Computed values

In3Au5O4 (indium gold oxide) (C2/m) / revTPSS / DOS near E_F (about ±0.4 eV) 0.180 states/eV per atom
intermetallic Co7PtPd6 (P4/mmm) / PBEsol / DOS near E_F (about ±0.4 eV) 1.200 states/eV per atom / spin polarization near the Fermi level -73.30 % / maximum site-projected spin moment 1.983 Bohr magnetons
HfWTi2O8 (hafnium tungsten titanium oxide) (Cmm2) / PBE / DOS near E_F (about ±0.4 eV) 0.394 states/eV per atom / spin polarization near the Fermi level 34.56 % / maximum site-projected spin moment 0.624 Bohr magnetons
L10 PtFe (P4/mmm) / PBE (remark: not the ground state) / DOS near E_F (about ±0.4 eV) 1.026 states/eV per atom / maximum site-projected spin moment 2.881 Bohr magnetons; vs measured: ordered moment 2.8 μB (for Fe, by neutron diffraction, on a bulk sample)